First-principles data

At the r2SCAN level, Ti2Ag (space group I4/mmm) shows a softest optical mode frequency at q = 0 (negative if unstable) of 127.8 1/cm.
According to LAK, CdSnO3 (space group R32) has a calculated minimum direct band gap of 1.353 eV. Experimentally, CdSnO3 (Pnma) has a band gap of 3.0 eV (powder).
At the GW (G0W0 from PBE) level, CaF2 (space group Fm-3m) (+2% uniaxial strain along [001]) shows a calculated energy gap of 10.6 eV. When unstrained CaF2 (Fm-3m) is measured, the band gap is 12.2 eV.
At the rSCAN level, a sheet of Mo3SSe2Te3 (remark: doubtful: it includes the strain energy of another functional's geometry) shows a formation enthalpy of -0.3 eV/atom.
According to PBEsol, Mn$_{2}$SnTiO$_{6}$ (space group R3) has a largest atomic spin magnetic moment of 4.903 Bohr magnetons.
According to RPBE, C$_{3}$Si (space group P$\bar{4}$m2) ((001) biaxial strain, ε = -2%) has a strain-induced change in total energy of 12.56 meV/atom and an average in-plane stress (tensile positive) of -12.55 GPa.
At the WC level, SrAu$_{5}$ (space group P6/mmm) shows a DOS near E$_{F}$ (about ±0.2 eV) of 0.348 states/eV per atom.
According to SCAN, Nb$_{6}$PbSn (space group Pm$\bar{3}$) has a DOS near E$_{F}$ (about ±0.2 eV) of 1.295 states/eV per atom.